We ran vdW-DF-cx on Tl2CaPbBr6 (Fm-3m) (remark: doubtful: it includes the strain energy of another functional's geometry) and found that its formation energy is -1.43 eV/atom. When InGaS3 (P61) (+2% biaxial strain in the (0001) plane, other dimensions held) is calculated with HSE06, the calculated smallest direct gap is 3.221 eV, the energy relative to the unstrained cell is 3.192 meV/atom and the mean in-plane stress, positive in tension is 1.136 GPa. In experiments on unstrained InGaS3 (P61), the band gap is 2.73 eV (imaging spectroscopic ellipsometry).